Formula & Space group & Theory & Result & experiment \\
\hline
monoclinic Pb$_2$SnGeTe$_4$ & Cm & HSE06 & calculated minimum vertical gap between the valence and conduction bands 0.82 eV & - \\
tetragonal Al$_4$Si$_3$O$_{12}$ & I$\bar{4}$2d & HSE06 & calculated minimum vertical gap between the valence and conduction bands 7.71 eV & - \\
AlTaO4 & P2/c & HSE06 & calculated minimum vertical gap between the valence and conduction bands 5.56 eV & - \\
NaCaTi2W2Co4GeAs5 & Pm & HSE06 & calculated minimum vertical gap between the valence and conduction bands 0.83 eV & - \\
rhombohedral beryllium aluminium oxide & R$\bar{3}$ & HSE06 & calculated minimum vertical gap between the valence and conduction bands 6.68 eV & BeAl2O4 (Pnma): band gap 9.0 eV (single crystal, 300 K, estimate from VUV reflection and luminescence excitation spectra) \\
triclinic Sr$_3$HgHf$_2$Zr$_2$O$_{12}$ & P1 & r2SCAN & calculated minimum vertical gap between the valence and conduction bands 2.85 eV & - \\
orthorhombic trifluorosulfonium tetrafluoroborate & Pnma & HSE06 & calculated minimum vertical gap between the valence and conduction bands 7.62 eV & - \\
trigonal KGa$_3$Al$_2$SnP$_6$ & P3m1 & HSE06 & calculated minimum vertical gap between the valence and conduction bands 1.34 eV; calculated density 3.47 g/cc; energy relative to competing phases 24 meV/atom & - \\
triclinic Mg$_2$Zn$_2$GeSi$_2$As$_6$S & P1 & r2SCANh & calculated minimum vertical gap between the valence and conduction bands 2.27 eV; calculated density 4.16 g/cc & - \\
orthorhombic Ga$_5$As$_3$S$_3$ & Pmm2 & r2SCANh & calculated minimum vertical gap between the valence and conduction bands 1.83 eV; calculated density 4.44 g/cc; energy relative to competing phases 21 meV/atom & - \\
triclinic trifluoramine & P$\bar{1}$ & HSE06 & calculated minimum vertical gap between the valence and conduction bands 8.88 eV & - \\
monoclinic Zn$_2$AlTaN$_4$ & Pm & HSE06 & calculated minimum vertical gap between the valence and conduction bands 2.69 eV; calculated density 7.56 g/cc; energy relative to competing phases 153 meV/atom & - \\
trigonal ordered Mg$_{0.5}$Zn$_{0.5}$O & P3m1 & HSE06 & calculated minimum vertical gap between the valence and conduction bands 3.37 eV & Mg0.5Zn0.5O (alloy, P63mc): band gap 4.5 eV (film) \\
monoclinic Si$_{13}$As$_9$ & P2/m & HSE06 & calculated minimum vertical gap between the valence and conduction bands 1.61 eV & - \\
AlC2N & R3m & HSE06 & calculated minimum vertical gap between the valence and conduction bands 4.23 eV; calculated density 3.36 g/cc; energy relative to competing phases 837 meV/atom & - \\
NbS3-I & P-1 & HSE06 & calculated minimum vertical gap between the valence and conduction bands 1.40 eV & NbS3 (type II, P21/m): band gap 0.38 eV (Peierls gap 2Δ of the charge-density-wave state) \\